First-principles data

Crystal & Space group & Case & Method & Remark & Result & lab value \\
\hline
BaGeTeO$_6$ & #188 & - & SevenNet-l3i5 (machine-learned potential) & - & K$_0$ 90 GPa & - \\
barium yttrium silver telluride (BaYAgTe$_3$) & #63 & - & DFT (r2SCAN) & - & θ$_D$ from elastic constants 182.4 K & - \\
Ag$_2$CoSiTe$_4$ & #121 & (001) biaxial strain, ε = +2.4% & PET-OMat-S (machine-learned potential) & - & energy relative to the unstrained structure 4.540 meV per atom; average of the two in-plane principal stresses (tension taken as positive) 1.075 GPa & - \\
Pb$_2$MgCdSn$_2$Se$_6$ & #5 & (010) biaxial strain, ε = -1.5% & PET-OMat-S (machine-learned potential) & - & energy relative to the unstrained structure 3.130 meV per atom; average of the two in-plane principal stresses (tension taken as positive) -1.263 GPa & - \\
Pt3Si & Pm-3m & - & DFT (r2SCAN) & - & ρ$_{calc}$ 17.44 g/cm³; nearest-neighbor distance averaged over all atoms 2.744 Å; lattice parameter a 3.880 Å; average of the 12 shortest interatomic distances from the Pt site 2.744 Å & Pt3Si (phase not stated): density = 17.549 g/cm³ (X-ray); Pt3Si (Pm-3m): a = 3.88 Å (nanostructure, electron diffraction and microdiffraction) \\
calcium magnesium lead phosphide (CaMgPb$_2$P$_4$) & #40 & - & MACE-MPA-0 (machine-learned potential) & - & formation energy from the elements -0.12 eV atom⁻¹ & - \\
AsOFCl$_2$ & #14 & - & r²SCAN+D3(BJ) & - & min. O–1NN distance 1.618 Å; distance from O to its farthest first-shell neighbor 1.618 Å & - \\
C1b MnPtSn & - & - & MACE-MPA-0 (machine-learned potential) & - & formation energy from the elements -0.38 eV atom⁻¹ & - \\
B4P3As & I-42m & -3% uniaxial strain along [001] & DFT-PBEsol & - & mean transverse strain ε$_{trans}$ 0.645 % & - \\
platinum telluride (PtTe$_2$) & #194 & - & MACE-MPA-0 (machine-learned potential) & doubtful: it includes the strain energy of another functional's geometry & energy difference ΔE with respect to the octahedral 1T phase 293.5 meV per atom & - \\
MnFe & P-6m2 & P-6m2 order with 64% unlike pairs & MACE-MPA-0 (machine-learned potential) & - & formation energy from the elements 0.12 eV atom⁻¹ & - \\
Mg$_3$Y$_3$RhCuZn & #189 & - & GAM & doubtful: it includes the strain energy of another functional's geometry & energy relative to the P$\bar{6}$ ordering 2.034 meV per atom & - \\
lithium magnesium mercury fluoride (Li$_2$MgHgF$_6$) & #123 & - & HSE06@PBE & - & calculated energy band gap 1.76 eV & - \\
Cs2SiF6 & Fm-3m & - & evGW0+BSE & - & E$_b$^exc of the direct-exciton ground state 1.685 eV; index of refraction at 589 nm (excitons included) 1.406 & refractive index = 1.391 (cubic, at 589 nm) \\
Sc$_6$Mn$_3$AlGa$_2$C$_3$ & #12 & -0.8% strain applied along the [100] axis & MACE-MPA-0 (machine-learned potential) & - & mean atomic volume 15.3 Å3/atom & - \\
CSe2 & Pnma & - & r²SCAN+D3(BJ) & - & m$_e$* 1.27 mₑ & - \\
rhodium rhenium arsenide (Rh$_3$ReAs$_4$) & #6 & - & DFT-PBEsol & - & density of states within about 0.2 eV of the Fermi energy 0.546 states/eV per atom & - \\
CoAuCu$_2$In$_8$ intermetallic & #139 & - & DFT (r2SCAN) & - & formation energy from the elements -0.09 eV atom⁻¹ & - \\
Ti2NiAl2 & R3m & - & DFT (r2SCAN) & - & density of states within about 0.2 eV of the Fermi energy 0.754 states/eV per atom & - \\
Ba$_2$YBiO$_2$Te$_3$ & #8 & - & DFT-PBEsol & - & m$_e$* 0.66 mₑ & - \\
AgCu$_2$In$_5$ intermetallic & #8 & - & DFT (r2SCAN) & doubtful: the k-mesh, or the interpolation on it, may be too coarse & density of states within about 0.2 eV of the Fermi energy 0.315 states/eV per atom & - \\
CS$_2$ & #136 & pressurized to 0.5 GPa & DFT (LDA) & doubtful & directionally averaged hole effective mass (harmonic mean) 0.810 mₑ & - \\
lanthanum nickel zinc antimonide (La$_2$Ni$_3$ZnSb$_4$) & #115 & -1% strain applied along the [110] axis & hybrid DFT (HSE06) & - & calculated energy band gap 0.00 eV & - \\
CaLi4As2 & C2/m & on the lattice of CaLi4P2 & DD-RSH-CAM & - & calculated energy band gap 1.51 eV & - \\